Crystal; Symmetry; Case; measured; Functional; Result
TiHfPb2Se6; P-1; -; -; r²SCAN; "crystal density 6.737 g/cm^3; average nearest-neighbor distance 2.662 Å; unit cell dimension a 6.351 Å; lattice constant b 6.926 Å; lattice parameter c 7.139 Å; mean separation ⟨d⟩ between hafnium and its 6 closest neighbors 2.658 Å"
cubic double perovskite NbAlSr2O6; -; biaxially strained by +1% in the (001) plane; -; r²SCAN; "crystal density 5.427 g/cm^3; average nearest-neighbor distance 2.092 Å; minimum first-shell distance around O 1.892 Å; longest O–neighbour distance in the first coordination sphere 1.996 Å; relative change in the (001) interplanar spacing -0.705 %"
RhZrLu2; P4/mmm; -; -; r²SCAN; "crystal density 10.15 g/cm^3; average nearest-neighbor distance 2.988 Å; unit cell dimension a 3.373 Å; lattice parameter c 7.823 Å; mean bond length between the Lu site and its 13 nearest neighbours 3.192 Å"
SnAuCa2; P4/mmm; -; -; r²SCAN; "crystal density 6.383 g/cm^3; average nearest-neighbor distance 3.182 Å; unit cell dimension a 3.595 Å; lattice parameter c 7.967 Å; mean bond length between the Au site and its 8 nearest neighbours 3.132 Å"
Ga2PdCuSr; I-4m2; -; -; GGA-PBEsol; "crystal density 6.863 g/cm^3; average nearest-neighbor distance 2.650 Å; unit cell dimension a 4.402 Å; lattice parameter c 9.914 Å; mean bond length between the Cu site and its 4 nearest neighbours 2.484 Å"
Zn4CdMg3Te8; P3m1; -; -; r²SCAN; "crystal density 4.866 g/cm^3; average nearest-neighbor distance 2.695 Å; unit cell dimension a 4.444 Å; lattice parameter c 29.29 Å; mean bond length between the Te site and its 4 nearest neighbours 2.731 Å"
Mn3VGe2C2; P3m1; -; -; r²SCAN; "crystal density 7.057 g/cm^3; average nearest-neighbor distance 2.145 Å; unit cell dimension a 2.981 Å; lattice parameter c 11.78 Å; mean bond length between the Ge site and its 12 nearest neighbours 2.776 Å"
Nb2Hf2CN3; Pmm2; -; -; r²SCAN; "crystal density 10.91 g/cm^3; average nearest-neighbor distance 2.228 Å; unit cell dimension a 3.166 Å; lattice constant b 4.490 Å; lattice parameter c 6.391 Å; mean bond length between the Nb site and its 6 nearest neighbours 2.256 Å"
Au5Pd; Cmmm; -; -; r²SCAN; "crystal density 17.71 g/cm^3; average nearest-neighbor distance 2.853 Å; unit cell dimension a 4.148 Å; lattice constant b 12.06 Å; lattice parameter c 4.093 Å; mean bond length between the Pd site and its 12 nearest neighbours 2.880 Å"
Ta3Sn; Pm-3n; -; a = 5.276 Å (A15); r²SCAN; "crystal density 14.80 g/cm^3; average nearest-neighbor distance 2.726 Å; unit cell dimension a 5.295 Å; mean separation ⟨d⟩ between tantalum and its 14 closest neighbors 3.077 Å"
In3GaSbPAs2; Cm; -; -; r²SCAN; "crystal density 5.340 g/cm^3; average nearest-neighbor distance 2.554 Å; unit cell dimension a 14.20 Å; lattice constant b 4.282 Å; lattice parameter c 7.440 Å; lattice parameter β (conventional cell) 99.78 degrees"
Pd2In3; P-3m1; -2% uniaxial strain along [11-20]; -; r²SCAN; "crystal density 9.327 g/cm^3; average nearest-neighbor distance 2.745 Å; minimum first-shell distance around In 2.734 Å; longest In–neighbour distance in the first coordination sphere 3.334 Å; ⟨ε_⊥⟩ 0.692 %"
Hg3SSe2; P3m1; -; -; r²SCAN; "crystal density 7.719 g/cm^3; average nearest-neighbor distance 2.629 Å; unit cell dimension a 4.310 Å; lattice parameter c 21.18 Å; mean bond length between the Hg site and its 4 nearest neighbours 2.643 Å"
RhScGe; P-62m; -; a = 6.672, c = 3.794 Å; r²SCAN; "crystal density 7.441 g/cm^3; average nearest-neighbor distance 2.613 Å; unit cell dimension a 6.663 Å; lattice parameter c 3.840 Å; mean bond length between the Rh site and its 12 nearest neighbours 2.841 Å"
Ga3In3NAs5; Pmm2; -; -; r²SCAN; "crystal density 5.625 g/cm^3; average nearest-neighbor distance 2.373 Å; unit cell dimension a 4.007 Å; lattice constant b 12.22 Å; lattice parameter c 5.681 Å; mean bond length between the N site and its 4 nearest neighbours 2.214 Å"
Cd2La3In; P4/mmm; -; -; r²SCAN; "crystal density 6.832 g/cm^3; average nearest-neighbor distance 3.403 Å; unit cell dimension a 3.887 Å; lattice parameter c 12.17 Å; mean bond length between the Cd site and its 8 nearest neighbours 3.411 Å"